Computed values

* ScHfSn [P6₃/mmc]: r2SCAN net moment 0.21 μB per atom
* HgZnSeS [R3m]: r2SCAN volume 24.3 Å³ per atom
* V₃Te₄ [C2/m]: r2SCAN share of the positive part of the expansion at 300 K that modes with a negative Grüneisen parameter cancel, by r2SCAN 0.00 %, mean linear thermal expansion at 300 K in the full quasi-harmonic approximation by r2SCAN 18.1 10⁻⁶/K, mismatch between 21 × 10⁻⁶/K and the mean linear thermal expansion at 300 K by r2SCAN 4.6 10⁻⁶/K
* Ca₃Lu₄O₉ [R3]: r2SCAN volume 14.4 Å³ per atom
* MgCdSe2 [P-4m2]: r²SCAN+rVV10 hydrostatic piezoelectric coefficient 0.0 pC/N, largest piezoelectric shear coefficient 10.7 pC/N, largest coupling of a shear thickness vibration 3.3 %, sensing figure of a clamped film 3.7 GV/m
* ScTe₂ [Immm]: r²SCAN+rVV10 energy of formation -1.15 eV per atom
* barium metaniobate (BaNb₂O₆) [Pbam]: r²SCANh energy of formation -3.14 eV per atom
* rock-salt barium monotelluride(100) slab [Fm3̄m]: r2SCAN surface energy 0.29 J/m²
* Ba₃Sn₄Bi [Cmc2₁]: r²SCAN+rVV10 density 6.47 g/cm³, energy above competing phases 66 meV/atom, cohesive energy 3.64 eV/atom, states at Fermi level 0.28 per eV per atom
* AgCuZnGeTe₄ [I4̄]: r2SCAN free path beyond which half of the heat is carried at 300 K by the Boltzmann equation in r2SCAN 87.5 nm, share of the heat-carrying phonons' scattering that is by four-phonon collisions at 300 K by the Boltzmann equation in r2SCAN 17.3 %
* rutile manganous fluoride [P4₂/mnm], wavelength: 193: HSE06 with independent particles absorption coefficient at 193 nm on HSE06's bands 1.77 per μm, electronic permittivity by independent particles on HSE06's bands 2.18, Abbe number on HSE06's bands 71.9 [experiment: electronic permittivity 2.25 (rutile, single crystal, along c, infrared reflectivity)]
* AgAlSnS₄ [I4̄], temperature: 300: Boltzmann equation in the hybrid HSE06 mean lattice thermal conductivity at 300 K by the Boltzmann equation in HSE06 2.47 W/(m K), lattice thermal conductivity in its worst direction at 300 K by the Boltzmann equation in HSE06 2.46 W/(m K), ratio of the best direction's lattice thermal conductivity to the worst's at 300 K by the Boltzmann equation in HSE06 1.01, mean width of the phonons, as a share of their frequency, at 300 K by the Boltzmann equation in HSE06 2.59 %
* YAuIn [P6̄2m]: the bands' velocities (r²SCAN, with PBEsol's spin-orbit correction) plasma energy in r2SCAN 3.27 eV
* Y3Ga5O12 [Ia-3d]: r²SCANh calculated least direct gap 5.22 eV, density 5.83 g/cm³, energy above competing phases -49 meV/atom [experiment: optical gap 5.93 eV (8 K, host exciton peak), density 5.73 g/cm³ (garnet)]
* Mo₄BeC₂ [Cmcm]: r2SCAN net moment 0.00 μB per atom
* ZrVO₄(111̄) slab [P2/c]: r2SCAN surface energy 1.00 J/m²
* LiCoSbO₄ [Imma]: r2SCAN largest atomic moment 2.55 μB, magnetisation 0.00 T, lead of parallel spins over the best other order -8 meV per magnetic atom
* AuIn₅Se₄S₄ [P4̄2m]: r²SCAN+rVV10 volume 26.5 Å³ per atom
* stannite copper magnesium tin sulfide: r2SCAN lattice thermal conductivity along a at 300 K by the Boltzmann equation in r2SCAN 6.01 W/(m K), lattice thermal conductivity along b at 300 K by the Boltzmann equation in r2SCAN 6.01 W/(m K), lattice thermal conductivity along c at 300 K by the Boltzmann equation in r2SCAN 5.37 W/(m K), free path beyond which half of the heat is carried at 300 K by the Boltzmann equation in r2SCAN 126.6 nm, mean lattice thermal conductivity with one isotope of each element at 300 K by the Boltzmann equation in r2SCAN 5.84 W/(m K), share of the heat-carrying phonons' scattering that is by four-phonon collisions at 300 K by the Boltzmann equation in r2SCAN 17.4 %
* La₄As₃S [Cmmm]: r²SCAN+rVV10 width of the clear window above the lowest plasmon 0.38 eV, width of the hyperbolic range of photon energy 0.00 eV, chroma C* 1, lightness L* 62, redness a* 1, yellowness b* 1
* scheelite-type hafnium germanate: strained cells' levels (r²SCAN, without spin-orbit coupling) holes' deformation potential 1.8 eV
* In₂TeSe [R3m], gap: G0W0, wavelength: 589, thickness: 500: r²SCAN with spin-orbit coupling, by independent particles and with the shift to G0W0's gap, at long wavelengths long-wave refractive index by independent particles with spin-orbit coupling 2.86, long-wave birefringence by independent particles with spin-orbit coupling 0.196
* PdAsSe [P2₁3]: r²SCAN, intrinsic part, bands filled at 300 K spin Hall conductivity in r2SCAN with the spin along its own flow 38 ħ/e S/cm, spin Hall conductivity in r2SCAN 130 ħ/e S/cm
* La₅GaTe₄ [I4/m], wavelength: 633, thickness: 10: PBEsol, from the optical spectrum plasma energy of the free electrons 2.78 eV